First-principles data

* SrPt3Al2 (P6/mmm): hybrid DFT (HSE06) density of states within about 0.2 eV of the Fermi energy 0.250 states/eV per atom
* Cd3Pt4Hg (I4/mmm): hybrid DFT (HSE06) calculated E_gap 0.00 eV
* Zn2SnTe2Se2 (P2), at a pressure of 2 GPa: DFT (PBEsol) V/N 26.6 Å^3/atom
* CaPdNiP2 (I-4m2), +3.6% [001] uniaxial strain: DFT (PBEsol) V/N 15.3 Å^3/atom
* Y4RuCo (I422): PBEsol+DMFT calculated E_gap 0.00 eV
* ZrTiSi (P4/nmm): DFT (PBEsol) compression modulus 142 GPa
* Y3Ir2CuAl3 (P-62m), on the lattice of Y3Ni2CuAl3: DFT (PBEsol) bulk resistivity at room temperature 25.9 μΩ-cm
* In3Ga2P3Sb2 (R3m): DFT (PBEsol) compression modulus 57 GPa
* HfVSe4 (P2/m): HSE06+D3(BJ) V/N 21.2 Å^3/atom
* Na2ZnSiSe2S2 (C2): DFT (PBEsol) total (electronic + ionic) dielectric constant 10.9
* CsAg2TlCl4 (P2/m), with the lattice vectors of CsK2TlCl4: DFT (PBEsol) (remark: without LO-TO splitting) highest-frequency Γ mode without LO–TO splitting 288 1/cm
* ordered Ga0.75Al0.25As (P-4m2): DFT (r2SCAN) lowest zone-centre optic mode frequency (negative when imaginary) 71.69 1/cm, orientation-averaged phonon thermal conductivity at 300 K 35.11 W m⁻¹ K⁻¹, lattice thermal conductivity perpendicular to the c axis at 300 K 37.10 W m⁻¹ K⁻¹, lattice thermal conductivity in the c direction at 300 K 31.13 W m⁻¹ K⁻¹, average κL at 300 K (isotopically pure) 35.73 W m⁻¹ K⁻¹
* ScTe (scandium monotelluride) (P63/mmc), +0.8% equibiaxial strain in (0001): r²SCAN+SOC V/N 25.6 Å^3/atom [measured: unstrained ScTe (P63/mmc): volume 24.71 Å³/atom (293 K, diffraction)]
* TiNb2V (F-43m): AM05 formation energy 0.08 eV atom⁻¹
* Mo6BGe2 (P-31m): DFT (PBEsol) V/N 16.0 Å^3/atom
* zincblende cadmium telluride (F-43m), +3% [110] uniaxial strain: PET-OMat-S (machine-learned potential) (remark: doubtful) orientation-averaged phonon thermal conductivity at 300 K 5.351 W m⁻¹ K⁻¹, average κL at 300 K (isotopically pure) 5.435 W m⁻¹ K⁻¹ [measured: unstrained CdTe (F-43m): thermal conductivity 6.2 W/(m K)]
* 1T-palladium diselenide: r²SCAN+D3(BJ) V/N 19.7 Å^3/atom [measured: PdSe2 (Pbca): volume 21.20 Å³/atom (diffraction)]
* BaSb2Al2O7 (R32), ε = +2.4% along [11-20], all other strain components zero: DFT (r2SCAN) total energy per atom referenced to zero strain 3.811 meV atom⁻¹, longitudinal stress in uniaxial tension (+) or compression (−) 2.942 GPa
* LuSc3S3O4 (Amm2): optB86b-vdW (remark: doubtful) average electron effective mass 0.48 m0
* Ba2SrPbPt2O6 (Cm), +1.6% biaxial strain in (010), no Poisson relaxation: hybrid DFT (HSE06) lowest zone-centre optic mode frequency (negative when imaginary) 21.67 1/cm
* ZrMoSi4C6 (Pmm2): PBEsol+DMFT largest persistent d-electron local moment in the paramagnet 0.112 Bohr magnetons, maximum instantaneous local moment of a d shell 1.720 Bohr magnetons, quasiparticle mass enhancement 1/Z 1.073
* LaPtCu2 (R3m): DFT (r2SCAN) density of states within about 0.2 eV of the Fermi energy 0.414 states/eV per atom, mean carrier speed at the Fermi energy 4.717 10⁵ m/s
* Sc2Zr2SiGe3As4 (Fmm2): DFT (PBEsol) formation energy -0.73 eV atom⁻¹
* wurtzite aluminum arsenide, at a pressure of 2 GPa: DFT-LDA V/N 21.8 Å^3/atom [measured: AlAs (F-43m) at ambient pressure: volume 22.67 Å³/atom (diffraction)]
* VMo5Al2 (P-4m2): DFT (r2SCAN) V/N 14.9 Å^3/atom
* Al2AsSb (P3m1), at 0.5 GPa: AM05 calculated Eg^dir 0.332 eV
* Mg5PdIn (P4/mmm): HISS V/N 21.4 Å^3/atom
* BeCdHgTe3 (P3m1): HSE03 calculated E_gap 1.17 eV
* Zr5Zn (P4/mmm): hybrid DFT (HSE06) density of states within about 0.2 eV of the Fermi energy 1.012 states/eV per atom, GH 41.96 GPa, modulus of elasticity (Hill average) 109.6 GPa, stiffness matrix element C11 149.9 GPa, stiffness matrix element C12 53.37 GPa, stiffness matrix element C13 80.63 GPa
* Nb2S (P4/nmm), +3% [110] uniaxial strain: rVV10 V/N 18.2 Å^3/atom
* Zr2NiPb (P21/m): MACE-MPA-0 (machine-learned potential) (remark: doubtful: it relaxed to a cell whose proportions differ from the given one's by over 8%) lowest zone-centre optic mode frequency (negative when imaginary) 53.18 1/cm
* Sr3CaS2O2 (P4/mmm): rSCAN (remark: doubtful: the cell and its end members may not have kept one structure) mixing energy relative to Sr3CaO4 and Sr3CaS4 in the Pm-3m structure 282.4 meV atom⁻¹